Computed values

At the r2SCAN level, hexagonal OsB shows a bulk modulus of 374 GPa. In experiments on it, the bulk modulus is 431 GPa (powder).
At the r2SCAN level, YRu2SiC (Cmcm) shows a bulk modulus of 195 GPa.
According to r2SCAN, the molybdenum boride Mo₃B (Cmcm, no. 63) has a bulk modulus of 287 GPa.
According to r2SCAN, Ca3MnN3 (Cmcm) has a bulk modulus of 95 GPa.
At the r²SCAN+rVV10 level, Cs3Tl7Bi4 (C2/m) shows a bulk modulus of 25 GPa.
According to r2SCAN, CaTiGeO₅ (C2/c, no. 15) has a bulk modulus of 123 GPa.
At the r²SCAN+rVV10 level, mu-Nb6Co7 (R-3m) shows a bulk modulus of 206 GPa.
According to r²SCAN+U, the iron uranium oxide FeUO₄ (Pca2₁, no. 29) has a bulk modulus of 128 GPa.
According to r²SCAN+U, TlFeO3 (Pnma) has a bulk modulus of 182 GPa.
At the r2SCAN level, the yttrium aluminum nitride YAl₃N₄ (Cm, no. 8) shows a bulk modulus of 168 GPa.
According to r2SCAN, Sb₃O₃Se (R3̄, no. 148) has a bulk modulus of 22 GPa.
According to r²SCAN+rVV10, the lithium strontium bromide Li₂SrBr₄ (C2/m, no. 12) has a bulk modulus of 14 GPa.
At the r2SCAN level, the cadmium niobium oxide CdNb₂O₆ (Pbcn, no. 60) shows a bulk modulus of 143 GPa.
At the r2SCAN level, the calcium zinc nitride Ca₂ZnN (Cmcm, no. 63) shows a bulk modulus of 47 GPa.
At the r2SCAN level, the iridium silicide IrSi₂ (Fm3̄m, no. 225) shows a bulk modulus of 199 GPa.
At the r2SCAN level, K5BiO5 (C2) shows a bulk modulus of 32 GPa.
According to r2SCAN, CaRhAl (Pbcm) has a bulk modulus of 72 GPa.
At the r2SCAN level, pyrite-type SnN₂ shows a bulk modulus of 211 GPa. When it is measured, the bulk modulus is 219 GPa.
At the r²SCAN+D4 level, Ta8Al (R-3) shows a bulk modulus of 191 GPa.
According to r2SCAN, the strontium vanadium sulfide SrV₄S₈ (R3m, no. 160) has a bulk modulus of 57 GPa.
According to r²SCAN+rVV10, the sodium actinium selenide NaAc₃Se₄ (Cmmm, no. 65) has a bulk modulus of 55 GPa.
According to r2SCAN, Zn4BeS5 (I-4) has a bulk modulus of 82 GPa.
According to r2SCAN, the yttrium hafnium oxide Y₂HfO₅ (Pnma, no. 62) has a bulk modulus of 191 GPa.
According to r²SCAN+U, the barium iron molybdenum oxide Ba₃FeMoO₇ (I4mm, no. 107) has a bulk modulus of 105 GPa.
At the r²SCAN+rVV10 level, the scandium rhodium phosphide ScRhP (Pnma, no. 62) shows a bulk modulus of 180 GPa.
At the r2SCAN level, the yttrium germanide YGe₂ (Cmcm, no. 63) shows a bulk modulus of 79 GPa.
At the r2SCAN level, Sc₈CN₃ (R3̄m, no. 166) shows a bulk modulus of 102 GPa.
According to r2SCAN, the lanthanum hafnium nitride La₄HfN₅ (C2/m, no. 12) has a bulk modulus of 129 GPa.
At the r2SCAN level, AgGaSnS4 (I-4) shows a bulk modulus of 35 GPa.
According to r²SCAN+rVV10, CdInAlSe4 (I-4) has a bulk modulus of 36 GPa.
At the r2SCAN level, the lanthanum gold aluminum germanide LaAu₂AlGe (P4/nmm, no. 129) shows a bulk modulus of 104 GPa.
According to r²SCAN+rVV10, CuAu-ordered InGaP₂ (P4̄m2, no. 115) has a bulk modulus of 79 GPa.